Simulation summary

compound, space group, system, method, remark, result, lab value
Cs₃Fe₂W₉O₃₀, "P1, No. 1", -, r²SCAN+U, the magnetic order is undecided, largest atom-resolved magnetic moment 3.25 Bohr magnetons; magnetization 0.02 T; ferromagnetic stabilization energy relative to the lowest competing magnetic order -5 meV per magnetic atom, -
K3Bi3O8, P-3, -, r²SCAN+D3, -, formation enthalpy -1.25 eV per atom, -
Sb₂Te, "Cmcm, No. 63", -, r²SCAN+D4, -, volume 33.0 A^3/atom, -
corundum (aluminium oxide), -, -, DFT (r2SCAN), -, r2SCAN electronic dielectric constant 3.04, "electronic permittivity = 3.1 (single crystal, 300 K)"
NaTe, P42/mnm, -, r²SCAN+rVV10, -, modulus of rigidity (G) 3 GPa; E-modulus 8 GPa, -
Ca₂Co₁₅Ni₂, "R-3m, No. 166", -, DFT-PBE, -, ρ 7.36 g cm⁻³; energy above the convex hull of competing phases 62 meV per atom; cohesion energy 4.63 eV per atom; total DOS at the Fermi energy 1.04 per eV per atom, -
lithium aluminum disulfide, "Pmc2₁, No. 26", "gap: HSE06, wavelength: 589, thickness: 500", "r²SCAN+rVV10 with independent particles and HSE06's gap, at 589 nm", -, refractive index at 589 nm (for photon energies below the direct gap) 2.09; birefringence at 589 nm (if below the direct band gap) 0.027, -
NaTl₃W₂O₈, "P-3m1, No. 164", -, hybrid DFT (HSE06), -, theoretical band gap 4.46 eV, -
Na₅BiS₄, "Immm, No. 71", -, r²SCAN+rVV10, -, theoretical band gap 1.93 eV, -
alpha-quartz SiO2, P3221, no spin, DFT (r2SCAN), -, volume 12.6 A^3/atom, SiO2 (P3221): volume = 12.56 Å³/atom (diffraction)
scheelite lutetium vanadate, -, -, DFT-PBE, -, formation enthalpy -2.94 eV per atom, -
monoclinic Ba₂BiSbO₆, -, -, DFT (r2SCAN), -, formation enthalpy -2.24 eV per atom, -
Y₄NiSb₄, "Immm, No. 71", -, DFT (r2SCAN), -, volume 27.1 A^3/atom, -
AlSbTe, C2/m, -, HSE06 with spin-orbit coupling, -, "HSE06+SOC band gap 1.71 eV; valence-band-edge spin splitting calculated with HSE06 0.000 meV; Rashba parameter at the valence band maximum (HSE06) 0.00 eV Å; HSE06 spin-splitting energy ΔE at the CBM 0.000 meV; αR (CBM, HSE06) 0.00 eV Å; HSE06 VBM valley splitting 0.000 meV", -
FeCoAs₄, "C2/m, No. 12", ISPIN = 1, DFT (r2SCAN), -, formation enthalpy -0.19 eV per atom, -
Cu2MgI4, P-3m1, -, r²SCAN+rVV10, -, ρ 5.28 g cm⁻³; energy above the convex hull of competing phases 9 meV per atom; cohesion energy 2.90 eV per atom, -
EuCuSeF, "P4/nmm, No. 129", -, r²SCAN+rVV10, -, volume 17.4 A^3/atom, volume = 18.14 Å³/atom (diffraction)
MnTaO₃F, "C2/m, No. 12", -, r²SCAN+U, -, volume 12.2 A^3/atom, -
KPdF4, P21/c, -, DFT (r2SCAN), -, ρ 4.10 g cm⁻³; energy above the convex hull of competing phases 30 meV per atom; cohesion energy 3.49 eV per atom, -
SrMn(AsO₄)₂, "P-3, No. 147", element: Li, r²SCAN+U, -, mean binding energy of lithium atoms occupying interstitial voids 3.74 eV per atom; V_avg for Li intercalation 3.74 V; relative volume change on filling with lithium 10.9 %; number of Li atoms inserted per formula unit 2; energy above the convex hull of competing phases when fully loaded with lithium 12 meV per atom, -
LaHTe, "P-6m2, No. 187", -, r²SCAN+rVV10, -, ρ 6.50 g cm⁻³; energy above the convex hull of competing phases -109 meV per atom; cohesion energy 4.53 eV per atom, -
SrSi₂O₅, "C2/c, No. 15", ISPIN = 1, DFT-PBE, -, volume 11.0 A^3/atom, -
LaRhTl2, Cmcm, -, DFT-PBE, -, formation enthalpy -0.40 eV per atom, -
LaNi5Sn, P63/mmc, -, DFT (r2SCAN), -, ρ 8.86 g cm⁻³; energy above the convex hull of competing phases 23 meV per atom; cohesion energy 4.64 eV per atom; total DOS at the Fermi energy 0.69 per eV per atom, -